First-principles data

* hexagonal diamond silicon, applied [0001]–[1-100] shear of +1.5%: hybrid DFT (HSE06) (remark: doubtful) mean electron effective mass 0.27 electron masses [lab value: unstrained Si (phase not stated): electron mass 0.19 m_e (smallest effective mass)]
* C$_{6}$H$_{2}$Br$_{2}$N$_{2}$O (P2$_{1}$2$_{1}$2$_{1}$, #19), at 1 GPa: OFR2 mean electron effective mass 3.98 electron masses
* Rb$_{2}$Ag$_{2}$SnSe$_{4}$ (C222, #21): AK13 mean electron effective mass 1.56 electron masses
* Zn$_{2}$SSe (R3m, #160), at 3 GPa: DFT (PBEsol) mean electron effective mass 0.14 electron masses
* C$_{4}$Cl$_{3}$CoO$_{4}$Si (R3, #146), at 4.5 GPa: HSE06+D3 mean electron effective mass 3.55 electron masses
* zinc telluride (P6$_{4}$22, #181), at 2 GPa: DFT (r2SCAN) mean electron effective mass 0.24 electron masses [lab value: ZnTe (F-43m) at ambient pressure: electron mass 0.13 m_e]
* PbCd$_{3}$S$_{4}$ (Pm, #6), (001) biaxial strain, ε = +0.75%: DFT (r2SCAN) mean electron effective mass 0.31 electron masses
* CdInBr$_{3}$ (Pnma, #62): r2SCAN+rVV10 mean electron effective mass 0.70 electron masses
* PbCdSSe (R-3m, #166): DFT (r2SCAN) mean electron effective mass 0.20 electron masses
* CdB$_{2}$GeO$_{6}$ (R-3, #148): DFT (r2SCAN) mean electron effective mass 0.48 electron masses
* C$_{7}$H$_{4}$BrNO (P2$_{1}$, #4): r2SCAN+D3(BJ) (remark: doubtful) mean electron effective mass 6.13 electron masses
* orthorhombic NiBaO2 (Cmcm, orthorhombic), under biaxial strain of +1.6% in the (100) plane: DFT (PBEsol) (remark: doubtful) mean electron effective mass 1.34 electron masses
* scandium oxychloride (Pmmn, #59): MVS (remark: doubtful) mean electron effective mass 1.78 electron masses
* CuCN (P6mm), -1.2% biaxial strain in the (11-20) plane: SCAN+rVV10 (remark: doubtful) mean electron effective mass 0.28 electron masses
* Ga$_{2}$Al$_{5}$P$_{7}$ (R3m, #160), +2% uniaxial deformation along [11-20]: DFT (r2SCAN) mean electron effective mass 0.36 electron masses
* Ca$_{4}$As$_{2}$HBr (R-3m, #166): DFT (r2SCAN) mean electron effective mass 0.62 electron masses